Computed values

Formula  Space group  System  Functional  Remark  Result  experiment
MoO2F2  Cmcm  p-type carriers  r2SCAN + spin-orbit coupling  -  highest power factor over relaxation time (300 K) 15 ×10¹⁰ W/(m K² s); highest power factor over relaxation time (600 K) 29 ×10¹⁰ W/(m K² s); highest power factor over relaxation time (900 K) 42 ×10¹⁰ W/(m K² s)  -
double perovskite Sr2CaWO6  P2_1/c  -  DFT (r2SCAN)  without LO-TO splitting  top optical phonon 816 cm-1  highest zone-centre phonon 818 cm⁻¹ (powder, Raman)
NaHoNiWO6  P21  -  r2SCAN+U  4f levels left out  energy above hull 8 meV/atom; density 7.77 g/cm³; net moment without 4f moments 0.00 μB per formula unit  -
AgCuCdGeSe4  I-4  p-type carriers  r2SCAN + spin-orbit coupling  The undoped crystal's own electrons and holes change the coefficient by 10 μV/K or more up to 10¹⁸ per cm³ at 300 K, up to 10¹⁹ at 600 K and up to 10²⁰ at 900 K, and the second set's often at heavier doping and lower temperature too. Those values, of which some even have their sign reversed, hang on the gap, and on giving electrons and holes the same relaxation time. r2SCAN usually makes a gap too narrow. HSE06 gives these bands a gap of 0.76 eV  Seebeck coefficient at 600 K (doping 1e+18 per cm³) -85 μV/K; Seebeck coefficient at 600 K (doping 1e+19 per cm³) 168 μV/K; Seebeck coefficient at 600 K (doping 1e+20 per cm³) 260 μV/K; Seebeck coefficient at 600 K (doping 1e+21 per cm³) 121 μV/K  -
TlDySe2  R-3m  -  r2SCAN + spin-orbit coupling  -  undoped Seebeck coefficient (a, 900 K) 164 μV/K; undoped Seebeck coefficient (c, 900 K) 627 μV/K  -
orthorhombic SrTcO3  -  at 600 K  DFT (r2SCAN)  -  frequency below which heat is carried (50%) 88 cm-1; frequency below which heat is carried (90%) 581 cm-1  -
Hf2FePtSb2  I-42d  -  DFT (r2SCAN)  -  largest shear thickness coupling k2 0.9 %; largest clamped film e31f 0.58 C/m²; largest harvesting figure 1.4 GPa  -
Bi2O2(SeO4)  Ccce  -  DFT (r2SCAN)  -  highest phonon frequency 924 cm-1; highest longitudinal phonon frequency at gamma 924 cm-1; mean phonon frequency 323 cm-1; Debye temperature of the mean phonon frequency 620 K; widest phonon gap 279 cm-1; zero point energy 60.1 meV/atom  -